Simulation summary

Task: estimate the r²SCAN result for HgCuAuSiS$_4$ (space group I$\bar{4}$).
Answer: a-axis length 5.580 angstrom, cell parameter along the c axis 10.53 angstrom, D$_{calc}$ 6.253 g/cm3 and average nearest-neighbor distance 2.266 angstrom

Task: estimate the r²SCAN result for Al$_3$Ru$_4$Ge (space group Pmmm).
Answer: a-axis length 2.993 angstrom, lattice constant b 4.214 angstrom, cell parameter along the c axis 8.426 angstrom, D$_{calc}$ 8.716 g/cm3 and average nearest-neighbor distance 2.552 angstrom

Q: What does r²SCAN give for Cd4Zn2Se5Te (space group P3m1) (at 1 GPa)?
A: The a-axis length is 4.233 angstrom, the cell parameter along the c axis is 21.09 angstrom, the D$_{calc}$ is 5.597 g/cm3, the average nearest-neighbor distance is 2.580 angstrom, the min. Se–1NN distance is 2.451 angstrom and the maximum first-shell bond length around selenium is 2.639 angstrom.

Task: estimate the GGA-PBEsol result for TaTi$_3$C$_2$ (space group R$\bar{3}$m).
Answer: a-axis length 6.144 angstrom, cell parameter along the c axis 14.37 angstrom, D$_{calc}$ 7.392 g/cm3 and average nearest-neighbor distance 2.104 angstrom

Q: What does r²SCAN give for Ba$_4$N$_2$FBr (space group R$\bar{3}$m)?
A: The a-axis length is 4.067 angstrom, the cell parameter along the c axis is 43.59 angstrom, the D$_{calc}$ is 5.396 g/cm3 and the average nearest-neighbor distance is 2.881 angstrom.

When P (cubic P4, I-43m) is measured, the density is 1820 kg/m³ (298 K).
Task: estimate the r²SCAN+D3(BJ) result for elemental phosphorus (P) (space group P2/m).
Answer: a-axis length 4.485 angstrom, lattice constant b 3.288 angstrom, cell parameter along the c axis 5.566 angstrom, D$_{calc}$ 2.583 g/cm3, average nearest-neighbor distance 2.208 angstrom and interaxial angle β in the conventional cell 103.9 °

Experiment gives Fe2TiSi (Fm-3m) a = 5.72 Å (film, X-ray diffraction).
Q: What does r²SCAN give for Heusler Fe$_2$TiSi?
A: The a-axis length is 5.645 angstrom, the D$_{calc}$ is 6.930 g/cm3 and the average nearest-neighbor distance is 2.444 angstrom.

Q: What does r²SCAN give for GeSi$_5$C$_5$Sn (space group P3m1) (+0.8% biaxial strain in the (0001) plane)?
A: The a-axis length is 3.269 angstrom, the cell parameter along the c axis is 16.56 angstrom, the D$_{calc}$ is 4.245 g/cm3, the average nearest-neighbor distance is 1.945 angstrom, the min. C–1NN distance is 1.835 angstrom and the maximum first-shell bond length around carbon is 2.199 angstrom.